First-principles data

* CdTe, under biaxial strain of +2.25% in the (111) plane, other dimensions fixed: GGA-PBEsol mean distance to the nearest neighbour 2.832 Å, shortest distance from Te to its first shell of neighbours 2.832 Å, longest distance from Te to its first shell of neighbours 2.848 Å
* rock-salt BaS (No. 225), biaxially strained by +1% in the (001) plane: PBE+D3(BJ)+SOC (remark: doubtful) mean electron effective mass 0.44 m_e
* KYS2 (No. 166): r2SCAN meta-GGA volume 25.9 Å³/atom; vs experiment: volume 25.54 Å³/atom (293 K, diffraction)
* rock-salt SrTe (Fm-3m): DFT-LDA mean electron effective mass 0.29 m_e
* BeZn2S3 (No. 156), under biaxial strain of +3% in the (10-10) plane, other dimensions fixed: B3LYP calculated smallest direct gap 4.058 eV
* Sc2AlN3 (No. 164), biaxially strained by +2% in the (10-10) plane: PET-OMat-S (machine-learned potential) mean lattice thermal conductivity at 300 K 11.27 W/(m K), lattice thermal conductivity across the c axis at 300 K 11.05 W/(m K), lattice thermal conductivity along the c axis at 300 K 11.71 W/(m K), mean lattice thermal conductivity at 300 K with a single isotope of each element 11.27 W/(m K)
* β-cristobalite SiO2 (No. 122): GGA-PBEsol density 2.166 g/cm³, mean distance to the nearest neighbour 1.621 Å, lattice constant c 7.353 Å, shortest distance from Si to another atom 1.621 Å; vs experiment: a = 5.07, c = 7.17 Å (β-cristobalite); SiO2 (amorphous, fused quartz glass): density 2.2 g/cm³ (293 K)
* B1 BaSe, ε_[111] = -1%, uniaxial: PBE0 calculated band gap 3.49 eV; vs experiment: unstrained BaSe (Fm-3m): band gap 3.58 eV